DFT results

Within PBEsol+SOC, AuPtFe₂ (P4/mmm, No. 123) is found to have a density of states within about 0.2 eV of the Fermi level of 0.729 states/eV per atom, a largest spin moment on one atom of 2.833 μB and a largest orbital moment on one atom, in size of 0.062 μB. Within PBE0, Ca₂HFBrCl (I2₁2₁2₁, No. 24) is found to have a calculated band gap of 6.33 eV. Within DFT (r2SCAN), the delafossite AlCuO₂ (112̄0) surface (R3̄m, No. 166) (10.0-Å-thick slab) is found to have a surface energy of 1.55 J/m². Within DD-r2SCANH, the neutral Xeᵢ defect in HfMgO₃ (R3̄, No. 148) (calculated in a cell of 70 atoms) is found to have a calculated widest gap near the Fermi level of 6.485 eV and a calculated gap between filled and empty levels of 6.485 eV. the Al₂IrLa (112̄0) surface (R3m, No. 160) (4.4-Å-thick slab) was studied in vdW-DF3-opt2, where its work function equals 3.16 eV. In₂Ni₂Ca (I4/mmm, No. 139) was studied in DFT (PBEsol) (remark: without LO-TO splitting), where its highest zone-center phonon frequency equals 269 cm⁻¹. Within DFT (PBEsol), MgLu3Rh3Zn2 (Amm2) is found to have a formation energy of -0.65 eV per atom. Within DFT (PBEsol), CuNi₃Pt₁₂ (P4/mmm, No. 123) is found to have a density of states within about 0.4 eV of the Fermi level of 1.344 states/eV per atom, a spin polarisation near the Fermi level of -21.42 %, a shear modulus (Hill average) of 99.13 GPa, a Young's modulus (Hill average) of 264.8 GPa, an elastic constant C11 of 365.4 GPa and an elastic constant C12 of 217.8 GPa. A neutral Fe vacancy (site 2 of 2) in MnFe6Ga6 (Immm) (26-atom cell) was studied in HSEsol, where its density of states within about 0.4 eV of the Fermi level equals 0.292 states/eV per atom, its spin polarisation near the Fermi level equals -38.02 %, its net spin moment of the cell equals 35.14 μB and its largest spin moment on one atom equals 4.145 μB. Within HISS+SOC, the Li₂RbSbBr₆ (112̄0) surface (R3̄, No. 148) (10.3-Å-thick slab) is found to have an electron affinity of 3.59 eV. The neutral V_{Al} defect in AlInMg (I4mm, No. 107) (calculated in a cell of 27 atoms) was studied in DFT (r2SCAN), where its mean outward shift of the defect site's first shell of neighbours equals -0.015 Å and its largest shift of a host atom equals 0.306 Å. the Ni₂Zr₃Sc₂ (001) surface (C2/m, No. 12) (15.0-Å-thick slab) was studied in HISS, where its calculated band gap equals 0.00 eV. The Sr_{Tm} defect in TmH₃ (P6₃/mmc, No. 194) (1 out of 6) was studied in DFT (r2SCAN), where its spin polarisation near the Fermi level equals -29.91 %, its net spin moment of the cell equals 9.213 μB and its largest spin moment on one atom equals 1.835 μB. The P_{C} defect in In₂V₄CN (P3̄m1, No. 164) (1 out of 4) was studied in DFT (r2SCAN), where its substitution energy equals 1.07 eV. Within PET-OMat-S (machine-learned potential), Sn₃In₂AlIr₄ (P2/m, No. 10) is found to have a bulk modulus of 133 GPa. Within HSEsol, the Al₃Rh₂Mn (101) surface (P4/mmm, No. 123) (11.2-Å-thick slab) is found to have a net magnetic moment of 0.53 μB per atom. the PdRuP (110) surface (F4̄3m, No. 216) (3.9-Å-thick slab) was studied in DFT (r2SCAN), where its mean distance to the nearest neighbour equals 2.333 Å, its distance between the film's outermost nuclei equals 2.233 Å and its shortest distance between two atoms equals 2.296 Å. V₂Se₃SN₆Cl₄ (P1, No. 1) was studied in HSE06+D3, where its volume equals 20.1 Å³ per atom. the Pt₂CoW (100) surface (I4/mmm, No. 139) (3.8-Å-thick slab) was studied in BEEF-vdW, where its work function equals 5.30 eV. The In_{Ag} defect in chalcopyrite AlAgSe₂ (1 out of 8) was studied in DFT (PBEsol), where its calculated widest gap near the Fermi level equals 0.463 eV and its calculated gap between filled and empty levels equals 0.000 eV. In the lab, undoped AlAgSe2 (I-42d) shows a band gap of 2.55 eV. Within DFT (LDA), a (10-10) film of FeB2 (about 10 Å thick, with Mn for the outermost Fe) is found to have a net magnetic moment of 0.03 μB per atom. The (11-20) surface of Mg2Cd3S4Te (R3m) (8.3 Å film) was studied in HISS, where its ionization potential equals 6.50 eV. An isolated sheet of Zr₂Hf₃S₂Se₈ (Cm, No. 8) (2L) was studied in HSEsol+SOC, where its ionization potential equals 6.08 eV. A neutral N vacancy (next to 3 Hf and 1 Ti) in HfTiN2 (R3m) (28-atom cell) was studied in DFT (PBEsol), where its density of states within about 0.4 eV of the Fermi level equals 0.432 states/eV per atom. A (100) film of WRh2Cu (about 8 Å thick ({110} on the underlying tetragonal axes)) was studied in BEEF-vdW, where its work function equals 5.03 eV. Within DFT (PBEsol), the Te_{I} defect in MgH₄O₂I₂ (C2/m, No. 12) (1 out of 6) is found to have a substitution energy of 2.56 eV. Within DFT (PBEsol), the (11-20) surface of Nb2CSb (R-3m) (9.8 Å film) is found to have a surface energy of 2.13 J/m². Within hybrid DFT (HSE06), TaNb2O6 (P42/mnm) (remark: doubtful: it includes the strain energy of another functional's geometry) is found to have a formation energy of -2.65 eV per atom. LiHAlPO₅ (P1̄, No. 2) was studied in DFT (r2SCAN), where its lattice constant a equals 5.032 Å, its lattice constant b equals 5.191 Å and its lattice constant c equals 7.037 Å. Experimentally, it has a = 5.18, b = 7.15, c = 5.04 Å (triclinic montebrasite, structure determination from earlier work, on the paper's own axes). IrPTe (P213) was studied in DFT (PBEsol), where its volume equals 18.2 Å³ per atom. the Al₂PAs (100) surface (Pmn2₁, No. 31) (5.9-Å-thick slab) was studied in PET-OMAD-S (machine-learned potential), where its surface energy equals 0.85 J/m². The Ag_{Cu} defect in CuRhZrSi₂ (I4̄m2, No. 119) (1 out of 5) was studied in r2SCAN+D3(BJ)-ATM+SOC, where its density of states within about 0.4 eV of the Fermi level equals 0.450 states/eV per atom.